First-principles data

| compound | symmetry | system | functional | remark | result | measured |
|---|---|---|---|---|---|---|
| Mg2SnSiN4 | I-4 | ε_biax = +2% in the (001) plane | PBE | - | calculated energy gap 2.10 eV | - |
| hexagonal close-packed Rh | - | - | PW91 | - | volume 14.2 A^3/atom | Rh (Fm-3m): volume 13.75 Å³/atom (diffraction) |
| Cd2Sn2AsP3 | Fmm2 | - | r2SCAN+D3(BJ) | doubtful: it includes the strain energy of another functional's geometry | energy relative to the C2 ordering 24.30 meV atom⁻¹ | - |
| CaMg7Sn4 | P-43m | - | PET-OMAD-S+D3(BJ) (machine-learned potential) | - | frequency of the lowest Γ-point optical mode (negative values denote imaginary frequencies) 60.47 cm^-1 | - |
| PbReS2Se2 | P3m1 | - | MS2 | doubtful: it includes the strain energy of another functional's geometry | formation energy per atom 0.10 eV/atom | - |
| Nb | - | - | PBE | - | volume 18.2 A^3/atom | volume 18.56 Å³/atom (diffraction) |
| W2Nb3 | Fmmm | -1% biaxial strain in the (001) plane | PBEsol | - | maximum first-shell bond length around tungsten 3.206 Å; relative change in the (001) interplanar spacing 1.185 % | - |
| Sn4PbSi3 | Pmm2 | - | r2SCAN | - | volume 29.6 A^3/atom | - |
| GeSi2 | I-4m2 | - | PBE | - | calculated energy gap 0.59 eV | - |
| ScGa2AlO6 | Cm | +3% biaxial strain in the (001) plane | LDA | doubtful | hole effective mass (harmonic mean over directions) 1.135 m₀; E_strain 19.20 meV atom⁻¹ | - |
| CdGeAs4P2 | P-6m2 | at a pressure of 3 GPa | PBE | - | electronic DOS in a window of about ±0.2 eV centered on the Fermi energy 0.343 states/eV per atom | - |
| AlPS4 | P-42c | - | PET-MAD-S 1.6+D3(BJ) (machine-learned potential) | - | formation energy per atom -0.77 eV/atom | - |
| TaNbP2 | Imm2 | +3% (001) biaxial strain, out-of-plane dimension fixed | rev-vdW-DF2 | - | calculated energy gap 0.00 eV | - |
| HfZrGe2O8 | I-4 | ε_biax = +2.25% in the (100) plane | PBEsol | - | hole effective mass (harmonic mean over directions) 1.257 m₀; E_strain 11.69 meV atom⁻¹; average in-plane stress (σ_xx + σ_yy)/2 (tensile > 0) 7.771 GPa | - |
| β-MgCl2 | P-3m1 | ε_biax = +0.5% in the (0001) plane | PBEsol+D3(BJ) | - | electron band mass 0.36 m₀ | - |
| Pb2LaIrO6 | R-3 | - | MACE-MPA-0 (machine-learned potential) | - | VRH shear modulus G 25.49 GPa; aggregate Young's modulus Y (VRH) 69.13 GPa; elastic stiffness constant C11 109.9 GPa; elastic stiffness constant C12 63.45 GPa; elastic stiffness constant C13 58.80 GPa; elastic stiffness constant C33 140.7 GPa | - |